DFT results

[PET-OMat-S (machine-learned potential)] MoRh (space group P2/m) (remark: without LO-TO splitting): highest zone-center phonon = 231 cm⁻¹
[WC] rhombohedral LaTlS2 (space group R-3m): hole mass (harmonic mean over directions) = 0.424 m_e
[GW (G0W0 from HSE06)] B3 BeSe, -1.2% equibiaxial strain in (111): calculated band gap = 4.0 eV; vs experiment: unstrained BeSe (F-43m): band gap = 4.2 eV
[r2SCAN] hexagonal Sc3AuGa3Si2 (space group P-62m): volume = 17 Å³ per atom
[r2SCAN] rhombohedral KGdTe2 (space group R-3m), -0.8% [0001] uniaxial strain: calculated band gap = 1.4 eV
[r2SCAN] GaSb, under 3 GPa pressure: volume = 27 Å³ per atom
[LDA] SrSnBr6 (space group Fm-3m) (remark: doubtful): mean electronic relative permittivity = 3.444, long-wavelength refractive index (mean over directions) = 1.856
[PBEsol] hexagonal NaICl2 (space group P63/mmc): electron effective mass = 0.56 electron masses
[PBEsol] orthorhombic Li3BiSe4 (space group Cmmm): density of states within about 0.2 eV of the Fermi level = 0.239 states/eV per atom, shear modulus (Hill average) = 21.17 GPa, Young's modulus (Hill average) = 55.34 GPa, Poisson's ratio (Hill average) = 0.307, longitudinal speed of sound in a polycrystal = 3.697 km/s, transverse speed of sound in a polycrystal = 1.951 km/s
[PBEsol] tetragonal CaY3 (space group P4/mmm): resistivity times mean free path, ρλ (in the basal plane) = 17.40 10⁻¹⁶ Ω m², resistivity times mean free path, ρλ (along c) = 19.36 10⁻¹⁶ Ω m², energy relative to the P-6m2 structure = 18.52 meV/atom
[SevenNet-0 (machine-learned potential)] tetragonal Ni2CuIn (space group I4/mmm): elastic constant C44 = 56.78 GPa, Poisson's ratio (Hill average) = 0.396, longitudinal speed of sound in a polycrystal = 4.656 km/s, transverse speed of sound in a polycrystal = 1.932 km/s, elastic Debye temperature = 275.1 K
[HSE06] rhombohedral BeZn3S4 (space group R3m), uniaxially strained by +2.4% along [1-100], zero transverse strain: calculated band gap = 3.7 eV
[HSE06] GaVO4 (space group F-43m) (remark: doubtful): electron effective mass = 5.10 electron masses
[PET-OMAD-S (machine-learned potential)] KIrSe2 (space group R-3m): elastic constant C44 = 28.18 GPa, Poisson's ratio (Hill average) = 0.276, longitudinal speed of sound in a polycrystal = 3.795 km/s, transverse speed of sound in a polycrystal = 2.111 km/s, elastic Debye temperature = 249.1 K
[PBEsol] FrAu3S2 (space group P-3m1): elastic constant C13 = 9.22 GPa, elastic constant C33 = 10.74 GPa, elastic constant C44 = 7.92 GPa, Poisson's ratio (Hill average) = 0.303, longitudinal speed of sound in a polycrystal = 1.517 km/s, transverse speed of sound in a polycrystal = 0.806 km/s
[MACE-MPA-0+D3(BJ) (machine-learned potential)] monoclinic K2LuAlO4 (space group P2/m): formation energy = -2.7 eV per atom
[AM05] tetragonal SiSe2 (space group P41212) (remark: doubtful: it includes the strain energy of another functional's geometry): formation energy = -0.1 eV per atom; vs experiment: SiSe2 (Ibam): formation enthalpy = -180 kJ/mol (298 K, thermochemical tables)
[PBEsol] hexagonal MgLaZn (space group P-62m): formation energy = -0.2 eV per atom
[PBEsol] monoclinic Cu4SnPbTe6 (space group Cm): bulk modulus = 52 GPa
[HSE06+D3] rhombohedral ZrSe2 (space group R-3m), +0.75% equibiaxial strain in (0001): calculated band gap = 1.0 eV; vs experiment: unstrained ZrSe2 (1T, P-3m1): band gap = 1.1 eV
[LDA] rhombohedral SnIn2S2Te2 (space group R3m): formation energy = -0.4 eV per atom
[GW (G0W0 from HSE06)] monoclinic Sr2YAgSe4 (space group P2/m), under 4 GPa pressure: calculated smallest direct gap = 2.477 eV
[HSE06] tetragonal BaCa4Cd (space group P4/mmm), +1.5% equibiaxial strain in (001): lowest optical phonon at the zone centre (negative if imaginary) = 40.91 cm⁻¹
[PBEsol] monoclinic Sn3Si5GeC3 (space group Cm): calculated band gap = 0.0 eV
[r²SCAN+D3(BJ)] InGaTe3 (space group Cmc21), +3% uniaxial strain along [100]: lowest optical phonon at the zone centre (negative if imaginary) = 24.64 cm⁻¹
[r2SCAN] ScCu4In (space group F-43m), +1.6% uniaxial strain along [001]: density of states within about 0.2 eV of the Fermi level = 0.098 states/eV per atom, energy relative to the unstrained cell = 1.648 meV/atom, uniaxial stress, positive in tension = 2.294 GPa
[r²SCAN0] rhombohedral NaAu2AlF6 (space group R-3): calculated smallest direct gap = 3.788 eV
[r2SCAN] monoclinic NiP2 (space group C2/c), -1.5% equibiaxial strain in (010): energy relative to the unstrained cell = 6.103 meV/atom, mean in-plane stress, positive in tension = -4.389 GPa
[r²SCAN+SOC] Pt2PdSi (space group Fmmm): calculated band gap = 0.0 eV
[PBEsol] rhombohedral RaPdF6 (space group R-3m): volume = 15 Å³ per atom
[r²SCAN+D3(BJ)] trigonal BaSr2O3 (space group P-3m1): static dielectric constant = 23
[LDA] cubic Ca3MgTe4 (space group Pm-3m) (remark: doubtful: it includes the strain energy of another functional's geometry): energy of mixing from CaTe and MgTe in the Fm-3m structure = 27.03 meV/atom